Simulation summary

monoclinic K2CaCl4 (C2/m, No. 12), ε_biax = +2% in the (010) plane, all other strains zero
functional: EV93
theoretical smallest direct gap: 5.759 eV

tetragonal NbIrCo2 (P4/mmm, No. 123), +1.6% isotropic strain within the (110) plane
functional: HSEsol
theoretical band gap: 0.00 eV

Au6SnSb (Fm-3m)
functional: LDA
density of states within about 0.2 eV of the Fermi level: 0.350 states/eV per atom

orthorhombic B5N3PAs (Imm2, No. 44)
functional: revTPSS
remark: doubtful: it includes the strain energy of another functional's geometry
formation energy: -0.26 eV per atom

tetragonal AgHg2GaTe4 (I-42m, No. 121), +2.4% isotropic strain within the (001) plane
functional: PBEsol
volume: 32.5 Å³ per atom

orthorhombic PdAu3 (Pmm2, No. 25)
functional: r2SCAN
formation energy: -0.06 eV per atom
expt.: PdAu3 (alloy, Fm-3m): formation enthalpy = -32 kJ/mol (298 K, direct reaction calorimetry)

monoclinic YWN3 (Pm, No. 6)
functional: PET-MAD-S 1.6 (machine-learned potential)
shear modulus (Hill average): 52.81 GPa
Young's modulus (Hill average): 137.9 GPa
Poisson's ratio (Hill average): 0.305
longitudinal speed of sound in a polycrystal: 5.259 km/s
transverse speed of sound in a polycrystal: 2.783 km/s
elastic Debye temperature: 372.8 K

trigonal Ti3Co2Cu (P-3m1, No. 164)
functional: PET-OMat-S (machine-learned potential)
elastic constant C44: 36.77 GPa
Poisson's ratio (Hill average): 0.380
longitudinal speed of sound in a polycrystal: 5.519 km/s
transverse speed of sound in a polycrystal: 2.426 km/s
elastic Debye temperature: 342.0 K

tetragonal Ba3Eu3Ca2Mg4 (I4/mmm, No. 139)
functional: r2SCAN
remark: not the ground state
magnetic moment: 1.93 μB per atom

PdGaSn (F-43m)
functional: AM05
density of states within about 0.4 eV of the Fermi level: 0.355 states/eV per atom

cubic NiAuIn (F-43m, No. 216)
functional: PBEsol
volume: 17.7 Å³ per atom

tetragonal TiZrAg (I4mm, No. 107)
functional: r²SCAN+SOC
formation energy: -0.06 eV per atom